Simulation summary

| Crystal | Space group | Method | Mean atomic volume [A^3/atom] | experiment |
|---|---|---|---|---|
| Sc6FeSb2 | P-62m | DFT-r2SCAN | 22.2 | volume = 21.81 Å³/atom (diffraction) |
| ordered Ge₀.₇₅Si₀.₂₅ | #115 | DFT-HSE06 | 22.1 | - |
| Ag8Al8PoS15 | C2 | DFT-r2SCAN | 21.8 | - |
| Cr₈Ru | #139 | DFT-PBEsol | 11.5 | - |
| TiW₈ | #148 | DFT-r2SCAN | 15.8 | - |
| Dy₃Ag₃Sb₄ | #220 | DFT-r2SCAN | 24.3 | - |
| CaSnO₃ | #62 | DFT-HSE06 | 12.3 | volume = 12.42 Å³/atom (diffraction) |
| Mn₄Co₅Ga | #123 | DFT-r2SCAN | 11.6 | - |
| Rb2WSe4 | Pnma | r2SCAN+rVV10 | 33.0 | - |
| Ca₅Sb₂Te₂ | #64 | r2SCANh | 31.6 | - |
| Ru15GeB24 | P3m1 | DFT-r2SCAN | 9.4 | - |
| CeZn5 | P6/mmm | r2SCAN+rVV10 | 17.1 | volume = 18.06 Å³/atom (diffraction) |
| LiSi₂N₃ | #36 | DFT-HSE06 | 9.7 | - |
| orthorhombic perovskite SmFeO₃ | - | r2SCAN+U | 11.7 | volume = 11.63 Å³/atom (diffraction) |
| Zr₃MoN₆ | #36 | DFT-r2SCAN | 12.4 | - |
| Cu₈CoMn₇O₁₆ | #2 | r2SCAN+U | 11.5 | - |